{"compound": "V4MnRu4Sn", "space_group": "R-3m", "method": "r²SCAN", "mass per unit volume [g cm⁻³]": 9.29, "cohesive energy (E_coh) [eV/atom]": 5.29, "Fermi-level density of states [per eV per atom]": 1.09}
{"compound": "Rh2MnSi", "space_group": "Pnma", "method": "r²SCAN", "calculated VBM–CBM gap [eV]": 0.00}
{"compound": "cubic CsGeI3", "space_group": "Pm-3m", "method": "r2SCAN+rVV10", "mass per unit volume [g cm⁻³]": 4.79, "signed distance to the hull of all other phases (positive above) [meV per atom]": 10, "cohesive energy (E_coh) [eV/atom]": 2.76}
{"compound": "MnPt2Zn", "space_group": "P4/mmm", "system": "double counting: fixed, kelvin: 600", "method": "PBEsol+DMFT at 600 K with a fixed double counting, paramagnetic", "paramagnetic DMFT band gap [eV]": 0.0, "largest long-time local moment (z component, paramagnetic DMFT) [μ_B]": 3.9, "maximum root-mean-square z component of the instantaneous local moment in DMFT [μ_B]": 4.04}
{"compound": "LiPd3", "space_group": "Fm-3m", "method": "GGA-PBE", "atomic volume [A^3/atom]": 14.9}
{"compound": "rhombohedral NiVF6", "space_group": "R-3, rhombohedral", "method": "r2SCAN+U", "highest magnetic moment on any atom [μ_B]": 1.75, "μ0M [T]": 0.00, "energy by which FM order is favored over the best competing order [meV per magnetic atom]": -8}
{"compound": "rhombohedral Na2AuH3", "space_group": "R-3m, rhombohedral", "method": "r²SCAN", "E_form [eV/atom]": -0.25}
{"compound": "K2MoO4", "space_group": "I41/a", "method": "r²SCAN", "net spin moment [Bohr magnetons per atom]": 0.00}
{"compound": "hexagonal B4C3", "space_group": "P63/m, hexagonal", "method": "r²SCAN", "E_form [eV/atom]": 0.08}
{"compound": "monoclinic C2NS2Cl3", "space_group": "P21/m, monoclinic", "method": "r2SCAN+rVV10", "mass per unit volume [g cm⁻³]": 2.08, "signed distance to the hull of all other phases (positive above) [meV per atom]": 187, "cohesive energy (E_coh) [eV/atom]": 3.79}
{"compound": "tetragonal TlBr", "space_group": "I41/a, tetragonal", "experiment": "TlBr (CsCl type, Pm-3m): density = 7.56 g/cm³; TlBr (Pm-3m): cohesive energy = 111.5 kcal/mol (experimental atomization energy per formula unit)", "method": "r2SCAN+rVV10", "mass per unit volume [g cm⁻³]": 7.32, "signed distance to the hull of all other phases (positive above) [meV per atom]": 39, "cohesive energy (E_coh) [eV/atom]": 2.83}
{"compound": "BaMgCo4O7", "space_group": "Imm2", "method": "r2SCAN+U", "highest magnetic moment on any atom [μ_B]": 2.73, "μ0M [T]": 0.14, "energy by which FM order is favored over the best competing order [meV per magnetic atom]": -124}
{"compound": "hexagonal Nb2CBi", "space_group": "P63/mmc, hexagonal", "method": "r²SCAN", "atomic volume [A^3/atom]": 16.9}
{"compound": "orthorhombic MnZnGe", "space_group": "Pnma, orthorhombic", "method": "r²SCAN", "highest magnetic moment on any atom [μ_B]": 3.94, "μ0M [T]": 0.00, "magnitude of the spin polarisation of the Fermi-level density of states [%]": 0.0, "energy by which FM order is favored over the best competing order [meV per magnetic atom]": -121}
{"compound": "rhombohedral PbPtCl6", "space_group": "R-3, rhombohedral", "method": "r2SCAN+rVV10", "atomic volume [A^3/atom]": 25.1}
{"compound": "tetragonal Rb2KBiBr6", "space_group": "I4/m, tetragonal", "method": "r2SCAN+rVV10", "calculated VBM–CBM gap [eV]": 3.97}
{"compound": "tetragonal Tl3ScF6", "space_group": "P4/mnc, tetragonal", "method": "r²SCAN", "E_form [eV/atom]": -2.85}
{"compound": "LiAsSe", "space_group": "P2/c", "method": "r²SCAN", "atomic volume [A^3/atom]": 23.9}
{"compound": "triclinic CaV(BO3)2", "space_group": "P-1, triclinic", "method": "r²SCAN", "remark": "the magnetic order is undecided", "net spin moment [Bohr magnetons per atom]": 0.10}
{"compound": "Na2Sn3O7", "space_group": "C2/m", "method": "r2SCAN+rVV10", "E_form [eV/atom]": -1.86}
{"compound": "Si3I3Cl5", "space_group": "P1", "method": "rev-vdW-DF2", "net spin moment [Bohr magnetons per atom]": 0.00}
{"compound": "orthorhombic LaPSe", "space_group": "Pnma, orthorhombic", "method": "GGA-PBE", "net spin moment [Bohr magnetons per atom]": 0.00}
{"compound": "trigonal YBiOSe2", "space_group": "P-3m1, trigonal", "method": "r2SCAN+rVV10", "atomic volume [A^3/atom]": 23.1}
{"compound": "rhombohedral CsGdSe2", "space_group": "R-3m, rhombohedral", "method": "r2SCAN+rVV10", "E_form [eV/atom]": -2.01}
{"compound": "TlCd2GaTe4", "space_group": "Ama2", "method": "HSE", "calculated smallest direct gap [eV]": 2.26}
{"compound": "orthorhombic C3H6S3", "space_group": "Pmn21, orthorhombic", "method": "r2SCAN+D4", "mass per unit volume [g cm⁻³]": 1.68, "signed distance to the hull of all other phases (positive above) [meV per atom]": 106}
{"compound": "cubic Sc3BePb", "space_group": "Pm-3m, cubic", "method": "r²SCAN", "shear modulus μ [GPa]": 42.8, "E-modulus [GPa]": 104}
{"compound": "LiPtAl2", "space_group": "Fm-3m", "system": "compare: elements", "experiment": "volume = 13.44 Å³/atom (diffraction)", "method": "GGA-PBEsol", "GGA-PBEsol atomic volume [A^3/atom]": 13.76, "E_f (PBEsol) [eV/atom]": -0.829}
{"compound": "Cs2InGaSe4", "space_group": "C2/m", "method": "r2SCAN+rVV10", "E_form [eV/atom]": -1.12}
{"compound": "orthorhombic Gd3CuO6", "space_group": "Cmc21, orthorhombic", "method": "r²SCAN", "calculated smallest direct gap [eV]": 0.53}
{"compound": "CoNi3H", "space_group": "Pm-3m", "method": "r²SCAN", "mass per unit volume [g cm⁻³]": 8.73, "signed distance to the hull of all other phases (positive above) [meV per atom]": 75, "cohesive energy (E_coh) [eV/atom]": 4.14, "Fermi-level density of states [per eV per atom]": 0.58}
{"compound": "hexagonal TiVS2", "space_group": "P-6m2, hexagonal", "method": "r²SCAN", "net spin moment [Bohr magnetons per atom]": 0.00}